hexagonal ScTaBe<sub>2</sub>B<sub>2</sub> in P-6m2, No. 187 / r²SCAN / mass density: 6.82 g cm⁻³ / energy above the lowest-energy combination of other phases: 83 meV per atom / E<sub>coh</sub>: 5.88 eV/atom / N(E<sub>F</sub>): 0.35 per eV per atom
tetragonal Cs<sub>2</sub>Sr<sub>2</sub>BiAs in P4mm, No. 99 / r²SCAN+rVV10 / formation energy per atom: -1.0 eV/atom
orthorhombic NaAlPoTe in I2<sub>1</sub>2<sub>1</sub>2<sub>1</sub>, No. 24 / HSEsol / magnetic moment per atom: 0.0 μB/atom
tetragonal LaAuSb<sub>2</sub> in P4/nmm, No. 129 / r²SCAN+rVV10 / mass density: 9.23 g cm⁻³ / energy above the lowest-energy combination of other phases: 30 meV per atom / E<sub>coh</sub>: 4.28 eV/atom / N(E<sub>F</sub>): 0.24 per eV per atom
tetragonal RbLiWO<sub>4</sub> in I-4, No. 82 / HSE / average volume per atom: 19 A^3/atom
orthorhombic ZrMnIr<sub>2</sub> in Pmmm, No. 47 / r²SCAN / modulus of elasticity in tension: 222 GPa
triclinic CsS<sub>3</sub> in P-1, No. 2 / GGA-PBE / formation energy per atom: -0.6 eV/atom
orthorhombic CsAgBr<sub>2</sub> in Cmcm, No. 63 / r²SCAN / modulus of elasticity in shear: 7 GPa / modulus of elasticity in tension: 19 GPa
ZnFe4S5 in P4/n / r²SCAN / formation energy per atom: -0.5 eV/atom
cubic Os<sub>2</sub>HfGe in Fm-3m, No. 225 / r²SCAN / mass density: 17.06 g cm⁻³ / energy above the lowest-energy combination of other phases: 187 meV per atom / E<sub>coh</sub>: 6.93 eV/atom / N(E<sub>F</sub>): 0.03 per eV per atom
hexagonal CsCo<sub>3</sub>Te<sub>3</sub> in P6<sub>3</sub>/m, No. 176 / r²SCAN+rVV10 / average volume per atom: 27 A^3/atom
triclinic Ga<sub>2</sub>Si<sub>4</sub>O<sub>11</sub> in P1, No. 1 / r²SCAN+rVV10 / magnetic moment per atom: 0.0 μB/atom
tetragonal EuRh<sub>4</sub>SbAs<sub>2</sub> in P4/mmm, No. 123 / r²SCAN / magnetic moment per atom: 0.0 μB/atom
rhombohedral AlNbWO<sub>7</sub> in R3, No. 146 / r²SCAN / magnetic moment per atom: 0.0 μB/atom
orthorhombic NaAl(CO<sub>3</sub>)(OH)<sub>2</sub> (dihydroxyaluminum sodium carbonate) in Imma, No. 74 / r²SCAN / average volume per atom: 10 A^3/atom; vs expt.: volume 9.84 Å³/atom (diffraction)
tetragonal V<sub>3</sub>O<sub>7</sub> (trivanadium heptoxide) in I-4, No. 82 / GGA-PBE / magnetic moment per atom: 0.0 μB/atom
TaMnNi2 in I-4m2 / GGA-PBE / magnetic moment per atom: 0.8 μB/atom
orthorhombic Sc<sub>3</sub>GaC in Cmcm, No. 63 / r²SCAN / mass density: 4.02 g cm⁻³ / energy above the lowest-energy combination of other phases: 110 meV per atom / E<sub>coh</sub>: 5.18 eV/atom / N(E<sub>F</sub>): 0.20 per eV per atom
tetragonal Sc<sub>4</sub>Hf<sub>3</sub>Os<sub>5</sub> in P4/mmm, No. 123 / r²SCAN / average volume per atom: 18 A^3/atom
Na7LiO4 in Pm / HSE / calculated direct gap E<sub>g</sub>^dir: 3.79 eV
orthorhombic Cr<sub>2</sub>S<sub>3</sub> (chromium(III) sulfide) in Pnma, No. 62 / r²SCAN+rVV10 / average volume per atom: 18 A^3/atom
BaFeSi2O6 in C2/c / r²SCAN+U / mass density: 4.58 g cm⁻³
monoclinic ordered Mg<sub>0.5</sub>Hg<sub>0.5</sub>SnF<sub>3</sub> in C2/c, No. 15 / r²SCAN / magnetic moment per atom: 0.0 μB/atom
cubic Pt<sub>2</sub>NiAl in Fm-3m, No. 225 / r²SCAN / calculated VBM–CBM gap: 0.0 eV